Computed values

GGA-PBE run on zinc sulfide (ZnS) (P63mc, hexagonal), at 12 GPa, started as wurtzite finished: V/N = 18 Å³/atom [experiment: ZnS (P63mc) at ambient pressure: volume = 19.81 Å³/atom (diffraction)]
PET-OMAD-S (machine-learned potential) run on GaAl2As2P (Cm, monoclinic), +3.6% uniaxial strain along [100] finished: V/N = 22 Å³/atom
GGA-PBE run on Sr2TiTaO6 (P4/mmm, tetragonal), -1.5% uniaxial strain along [100] finished: V/N = 13 Å³/atom
GGA-PBE run on CaMgHf2P4 (P4/mmm, tetragonal) finished: V/N = 19 Å³/atom
GGA-PBEsol run on Pb2SnTiO6 (R3m, rhombohedral) finished: V/N = 13 Å³/atom
GGA-PBE run on NaLiSb2F12 (R-3m, rhombohedral) finished: V/N = 17 Å³/atom
r²SCAN run on LaRhGe3 (I4mm, tetragonal), +2.4% biaxial strain in the (110) plane finished: V/N = 20 Å³/atom
GGA-PBEsol run on cubic calcium fluoride finished: V/N = 13 Å³/atom [experiment: volume = 13.59 Å³/atom (diffraction)]
r²SCAN run on GeScBiTe4 (Cmme, orthorhombic) finished: V/N = 32 Å³/atom
PBE+D3(BJ) run on Nb2WMoS8 (Cm, monoclinic) finished: V/N = 18 Å³/atom
GGA-PBEsol run on strontium hafnate (SrHfO3) (R3m, rhombohedral), at 5 GPa finished: V/N = 13 Å³/atom
PBE+D3(BJ) run on Mo4SSeTe6 (Pm, monoclinic) finished: V/N = 23 Å³/atom
PET-MAD-S 1.6+D3(BJ) (machine-learned potential) run on GeSi4C5 (I-4m2) finished: V/N = 11 Å³/atom
MACE-MPA-0 (machine-learned potential) run on Ga2LuAlO6 (R3, rhombohedral) finished: V/N = 10 Å³/atom
GFN1-xTB (tight binding) run on Si8C7Ge (P3m1), at 4 GPa finished: V/N = 12 Å³/atom
GGA-PBE run on ordered Hf0.25Ti0.75Si2 (C222, orthorhombic), -2.4% biaxial strain in the (001) plane finished: V/N = 14 Å³/atom
GGA-PBEsol run on SiSnGe2O8 (P2/m, monoclinic) finished: V/N = 10 Å³/atom
GGA-PBE run on Mg3SnO (Pm-3m, cubic) finished: V/N = 17 Å³/atom
PET-OMat-S+D3(BJ) (machine-learned potential) run on magnesium phosphide (Mg3P2) (P-3m1, trigonal) finished: V/N = 19 Å³/atom [experiment: Mg3P2 (Pn-3m): volume = 20.75 Å³/atom (diffraction)]
LDA run on HfW (Pm-3m, cubic), +2.4% biaxial strain in the (110) plane finished: V/N = 18 Å³/atom
PET-OMat-S (machine-learned potential) run on Cs2Zn2Cl3Br3 (P-6m2, hexagonal), +2.4% biaxial strain in the (10-10) plane finished: V/N = 33 Å³/atom
PET-OMAD-S (machine-learned potential) run on ScSnSe2I (I-4m2, tetragonal), +1% uniaxial strain along [001] finished: V/N = 32 Å³/atom
PET-MAD-S 1.6+D3(BJ) (machine-learned potential) run on magnesium orthogermanate (Mg2GeO4) (P-3m1, trigonal) finished: V/N = 11 Å³/atom [experiment: Mg2GeO4 (Fd-3m): volume = 10.01 Å³/atom (diffraction)]
GGA-PBEsol run on TiPtSi2 (P21/m), +0.75% biaxial strain in the (001) plane finished: V/N = 15 Å³/atom